Simulation summary

DFT-LDA predicts that the (100) surface of C54 TiGe2 (space group Fddd) (4.9 Å film) has a WF of 4.88 eV.
GGA-PBE gives the (110) surface of tetragonal CoNiAl₂ (space group P4/mmm) (film thickness 4.1 Å) a WF of 4.76 eV.
GGA-PBEsol predicts that the (0001) surface of alpha-Ti (space group P6₃/mmc) (film thickness 13.8 Å) has a WF of 4.51 eV. Experimentally, the (0001) surface of Ti (P63/mmc) has a work function of 4.45 eV ((0001) face).
r²SCAN predicts that the (112̄0) surface of rhombohedral AgAl (space group R3̄m) (film thickness 8.7 Å) has a WF of 4.43 eV.
r²SCAN predicts that the (100) surface of FeB-type HfSi (film thickness 13.6 Å) has a WF of 2.67 eV.
GGA-PBEsol gives the (110) surface of tetragonal ordered Zr₀.₅Ti₀.₅N (space group P4/mmm) (film thickness 8.9 Å) a WF of 2.23 eV.
GGA-PBEsol gives the (001) surface of tetragonal AuCuFe₂Bi₂ (space group P4̄m2) (film thickness 15.2 Å) a WF of 3.80 eV.
GGA-PBE predicts that the (010) surface of orthorhombic PdNiGeSi (space group Pmc2₁) (film thickness 12.1 Å) has a WF of 4.26 eV.